Simulation summary

With DFT (r2SCAN), we obtain for BeMn$_{3}$Te$_{4}$ [P3m1] (same cell size and shape as BeCd$_{3}$Te$_{4}$) a net magnetic moment of 1.88 μB per atom.

Calculations on FeNiSb [P$\bar{6}$2m] with r2SCAN+rVV10 (remark: not the ground state) yield a net magnetic moment of 0.92 μB per atom. Experimentally, FeNiSb (C1_b half-Heusler, F-43m) has a saturation moment per atom of 0.787 μB.

Calculations on Gd2BiO2 [I4/mmm] (+2% biaxial strain in the (001) plane, other dimensions held) with DFT (PBEsol) yield a net magnetic moment of 2.79 μB per atom.

Calculations on Y$_{3}$Fe$_{2}$Hg [P4/mmm] with DFT (PBEsol) (remark: not the ground state) yield a net magnetic moment of 0.42 μB per atom.

With LC-ωPBE, we obtain for MoGaOI$_{4}$ [C2] a net magnetic moment of 0.14 μB per atom.

With LDA (VWN), we obtain for CoPdAg$_{2}$In [P3m1] ((0001) plane strained biaxially by +2.4%, remaining dimensions unchanged) a net magnetic moment of 0.37 μB per atom.

Calculations on ZrPtCoAl [F$\bar{4}$3m] with HISS (remark: not the ground state) yield a net magnetic moment of 0.50 μB per atom.

With hybrid DFT (HSE06), we obtain for D019 WCo3 [P63/mmc] a net magnetic moment of 0.64 μB per atom.

With SOGGA, we obtain for TiAlO3 [No. 148] a net magnetic moment of 0.20 μB per atom.

Calculations on CuCl$_{3}$ [C2/m] (uniaxially strained by -3.6% along [001], zero transverse strain) with PBEsol+D3(BJ) yield a net magnetic moment of 0.00 μB per atom.

Calculations on MgScCo4 [F-43m] with DFT-LDA yield a net magnetic moment of 0.69 μB per atom.

With vdW-DF2, we obtain for Sc$_{2}$FeRu [P4/mmm] a net magnetic moment of 0.27 μB per atom.

With hybrid DFT (HSE06), we obtain for NiV$_{2}$O$_{6}$ (nickel(II) metavanadate) [C2/m] a net magnetic moment of 0.22 μB per atom.

With WC, we obtain for TiMo$_{2}$Co [Imm2] a net magnetic moment of 0.32 μB per atom.

With hybrid DFT (HSE06), we obtain for LuMn$_{2}$Sb$_{2}$ [P$\bar{3}$m1] a net magnetic moment of 0.00 μB per atom.

With AM05, we obtain for ZrMnPt [P4/nmm] (remark: not the ground state) a net magnetic moment of 1.27 μB per atom.

Calculations on α-molybdenum(III) chloride with hybrid DFT (HSE06) yield a net magnetic moment of 0.00 μB per atom.

With DFT-LDA, we obtain for FePtSi2 [P4/mmm] a net magnetic moment of 0.32 μB per atom.

With v2-sregTM, we obtain for PdNi2Al [P4/mmm] (at 2.5 GPa) a net magnetic moment of 0.19 μB per atom.

Calculations on Tl$_{2}$VF$_{6}$ [Fm$\bar{3}$m] (uniaxial [111] strain of +1.6%) with SCAN+rVV10 yield a net magnetic moment of 0.11 μB per atom.

Calculations on Mg$_{2}$Mn$_{2}$Ti [I4/mmm] with mBEEF (remark: doubtful) yield a net magnetic moment of 1.10 μB per atom.

With DFT (PBEsol), we obtain for YTiInAl [P4mm] (on the lattice of YScInAl) a net magnetic moment of 0.21 μB per atom.

Calculations on SrCrGe [P4/nmm] with AM05 (remark: not the ground state) yield a net magnetic moment of 0.97 μB per atom.

With vdW-DF-C09, we obtain for HfCoNiSi2 [I-4m2] a net magnetic moment of 0.00 μB per atom.

Calculations on Y$_{2}$Fe$_{2}$Ga [Immm] with DFT-LDA yield a net magnetic moment of 0.39 μB per atom.

Calculations on NiCu [R$\bar{3}$m] with TM yield a net magnetic moment of 0.22 μB per atom.

With BEEF-vdW, we obtain for Pt$_{7}$Ni$_{2}$ [P$\bar{3}$1m] (under 2.5 GPa) a net magnetic moment of 0.41 μB per atom.

Calculations on Fr$_{2}$MnI$_{2}$Cl$_{4}$ [I4/mmm] (-1% (001) biaxial strain) with hybrid DFT (HSE06) yield a net magnetic moment of 0.33 μB per atom.

With DFT-LDA, we obtain for MnCoGa [I4mm] a net magnetic moment of 1.23 μB per atom.

With r2SCAN+rVV10, we obtain for Cu3Au-type VPt$_{3}$ (uniaxial [001] strain of +3%) a net magnetic moment of 0.33 μB per atom. Measurements on unstrained VPt3 (Pm-3m) find a saturation moment per atom of 0.025 μB (4.2 K, high-field magnetization to 150 kOe).

Calculations on MnNi$_{2}$SnN [P4/mmm] with DFT-LDA yield a net magnetic moment of 0.42 μB per atom.

With hybrid DFT (HSE06), we obtain for Co$_{4}$Si [I4/m] a net magnetic moment of 1.38 μB per atom.